DFT results

compound; space group; case; theory; remark; result; lab value
Cd3Zn2Se5; R3m; +1.5% biaxial strain in the (11-20) plane; r2SCAN; -; strain perpendicular to the (11-20) plane -1.356 %; -
BAlPSb; Pmm2, No. 25; -; PBE; -; formation energy from the elements 0.10 eV/atom; -
ordered Mg0.5Cd0.5Te; P-4m2, No. 115; +1.2% axial strain in the [001] direction; SevenNet-l3i5 (machine-learned potential); -; average volume per atom 35.5 Å³/atom; -
GeSi5; I-4m2, No. 119; -; PBEsol; -; "cell parameter a 3.869 angstrom; unit-cell parameter c 16.39 angstrom; crystallographic density D_x 2.884 g/cm³; average nearest-neighbor distance 2.362 angstrom; minimum first-shell distance around Ge 2.388 angstrom; maximum first-shell Ge–neighbour separation r_max 2.388 angstrom"; -
HfZrS4; P-3m1; -2.4% uniaxial strain along [1-100]; GLLB-SC; -; theoretical E_g (direct) 2.350 eV; -
2H-vanadium(IV) selenide; P6_3/mmc, No. 194; -; PBE+D3(BJ); -; "crystallographic density D_x 6.027 g/cm³; average nearest-neighbor distance 2.479 angstrom; cell parameter a 3.294 angstrom; unit-cell parameter c 12.25 angstrom; mean bond length between the V site and its 6 nearest neighbours 2.479 angstrom"; -
InYAl2N4; P-42m, No. 111; -; PBE; -; average volume per atom 13.6 Å³/atom; -
Ti2CN; P-3m1, No. 164; -; PBE; without LO-TO splitting; ω_max(Γ) 720 cm-1; -
ordered Hg0.5Zn0.5Te; R3m, No. 160; (11-20)-plane biaxial strain: +2.4%; PBE; -; "strain energy 7.821 meV per atom; average in-plane stress (tensile positive) 1.596 GPa"; -
YLuO3; P3m1, No. 156; -; PBE; -; lowest zone-centre optic mode frequency (negative when imaginary) 117.1 cm-1; -
ordered SnS1.75Se0.25; R3m, No. 160; -; PET-MAD-S 1.6 (machine-learned potential); -; "shear modulus (VRH average) 27.72 GPa; aggregate Young's modulus Y (VRH) 69.20 GPa; elastic stiffness constant C11 86.56 GPa; elastic stiffness constant C12 26.57 GPa; elastic stiffness constant C13 22.34 GPa; elastic stiffness constant C33 96.88 GPa"; -
Cu5Al3; P-6m2; -; EAM (force field); -; "shear modulus (VRH average) 12.82 GPa; aggregate Young's modulus Y (VRH) 36.95 GPa; elastic stiffness constant C11 136.5 GPa; elastic stiffness constant C12 125.8 GPa; elastic stiffness constant C13 65.64 GPa; elastic stiffness constant C33 152.8 GPa"; -
RuIn3; P4_2/mnm, No. 136; +1.5% axial strain in the [110] direction; HSE06@PBE; -; theoretical E_g (direct) 0.973 eV; -
orthorhombic magnesium silicon nitride; Pna2_1, No. 33; -; PBEsol; -; "cell parameter a 5.277 angstrom; b-axis length 6.470 angstrom; unit-cell parameter c 4.994 angstrom; crystallographic density D_x 3.132 g/cm³; average nearest-neighbor distance 1.827 angstrom; minimum first-shell distance around N 1.738 angstrom"; a = 5.271, b = 6.469, c = 4.984 Å (10 K, time-of-flight neutron powder diffraction, on the paper's own axes), density 3.12 g/cm³ (X-ray density, X-ray powder diffraction)
zinc-blende hafnium(IV) carbide; -; -; RPBE; -; average volume per atom 16.3 Å³/atom; -
ordered Sn0.0625Ge0.0625Si0.875; P-4m2, No. 115; -; r2SCAN; -; formation energy from the elements 0.05 eV/atom; -
MnCoPt4Al2; R-3m, No. 166; under 15 GPa pressure; PET-OMat-S (machine-learned potential); -; average volume per atom 13.5 Å³/atom; -
Rb2Se5; P212121; on the lattice of Cs2Se5; HSE06@PBE; -; theoretical E_g (direct) 1.815 eV; -
InGaAlP3; P3m1, No. 156; -; PBE; -; formation energy from the elements -0.40 eV/atom; -
Ta2NbN3; P-6, No. 174; -; MACE-MPA-0 (machine-learned potential); without LO-TO splitting; ω_max(Γ) 547 cm-1; -
eta2-AlCu; -; (100)-plane biaxial strain: +0.8%; PET-OMat-S (machine-learned potential); -; "strain energy 1.168 meV per atom; average in-plane stress (tensile positive) 1.671 GPa"; -
Al2PAs; R3m; -; PBEsol; -; average electron effective mass 0.31 mₑ; -
WCr2B3; Amm2; -; PBE; -; N(E) within ~0.4 eV of E_F 0.624 states/eV per atom; -
rock-salt PbSe; Fm-3m; -2% biaxial strain in the (001) plane; GW (G₀W₀@LDA); -; theoretical E_g (direct) 0.276 eV; unstrained PbSe (rocksalt, Fm-3m): smallest direct gap 0.29 eV (300 K, direct)